DFT results

We ran GGA-PBE on Ti5Mn2C3 (R-3m) and found that its volume is 12.7 Å³ per atom. When hexagonal Na5LiSe6 (P-62m, hexagonal) is calculated with PET-MAD-S 1.6 (machine-learned potential), the volume is 25.0 Å³ per atom. When monoclinic MgVAsO6 (Cm, monoclinic) (at p = 3 GPa) is calculated with r²SCAN, the volume is 10.6 Å³ per atom. We ran DFT-LDA on cubic MoNiSi (F-43m, cubic) (remark: doubtful) and found that its volume is 13.8 Å³ per atom. When trigonal Se (P3_221, trigonal) (-0.75% axial strain in the [11-20] direction) is calculated with r²SCAN+D3(BJ), the volume is 26.9 Å³ per atom. In the lab, unstrained Se (P3221) shows a volume of 27.10 Å³/atom (diffraction). When Ge2ZrSiN4 (I-4) is calculated with GGA-PBEsol, the volume is 14.0 Å³ per atom. When orthorhombic WMo (Cmmm, orthorhombic) is calculated with GGA-PBE, the volume is 15.9 Å³ per atom. When rhombohedral Al2TeSe (R3m, rhombohedral) is calculated with DFT-LDA, the volume is 27.1 Å³ per atom. We ran PBEsol+U on rhombohedral PbTiO3 (R3m, rhombohedral) and found that its volume is 12.3 Å³ per atom. In experiments on PbTiO3 (P4mm), the volume is 12.68 Å³/atom (298 K, diffraction). We ran PET-OMat-S (machine-learned potential) on tetragonal HfZr2GeO8 (P-4m2, tetragonal) (at p = 2.5 GPa) and found that its volume is 11.1 Å³ per atom. When trigonal GePbCSn (P3m1, trigonal) is calculated with r²SCAN, the volume is 22.4 Å³ per atom. When monoclinic Ga5AlN6 (Cm, monoclinic) (-2.4% axial strain in the [010] direction) is calculated with SevenNet-l3i5 (machine-learned potential), the volume is 11.4 Å³ per atom.